LAK run on CoNiGeSi (Pmm2, #25), -1% isotropic strain within the (100) plane finished: calculated E_gap = 0.00 eV
PBEsol run on NaCl-type lanthanum arsenide, -3.6% isotropic strain within the (001) plane finished: calculated E_gap = 0.00 eV
PBE run on Ti₄NbN₅ (C2/m, #12), +2.25% isotropic strain within the (100) plane finished: largest Nb–ligand distance in the first coordination shell = 2.215 Å, ε⊥ (normal to the (100) plane) = -1.526 %
PET-OMAD-S (machine-learned potential) run on Ca₆AuIn (C2/m, #12) finished: enthalpy of formation = -0.28 eV/atom
r²SCAN run on W2CSi (R-3m) finished: cell parameter a = 2.903 Å, lattice constant c = 20.71 Å, density ρ = 13.44 g/cm³, average distance from each atom to its closest neighbor = 2.280 Å
LDA run on AlB₃N₂P₂ (P3m1, #156), pressurized to 1.5 GPa finished: average DOS within approximately ±0.2 eV of the Fermi level = 0.155 states/eV per atom
PET-OMat-S (machine-learned potential) run on AlVC₂ (P3m1, #156) finished: V/N = 11.4 Å3/atom
HSE06@PBE run on 2H-silicon carbide (P6₃mc, #186), -1.5% isotropic strain within the (0001) plane finished: calculated E_gap = 3.00 eV [experimental value: unstrained SiC (2H, P63mc): band gap 3.3 eV (indirect)]
PBEsol run on zinc-blende gallium antimonide (F4̄3m, #216) finished: V/N = 28.6 Å3/atom
LDA run on Si2C (P3m1), at 2 GPa finished: average DOS within approximately ±0.4 eV of the Fermi level = 0.151 states/eV per atom
r²SCAN run on matlockite-type BaFCl (P4/nmm, #129) finished: directional harmonic mean hole mass ⟨1/mh*⟩⁻¹ = 1.605 m_0, Tm = 1164 K [experimental value: melting point 1281 K (PbFCl type)]
PBE run on FePt (Pm-3m) (remark: not the ground state) finished: V/N = 14.3 Å3/atom [experimental value: FePt (P4/mmm): volume 13.80 Å³/atom (diffraction)]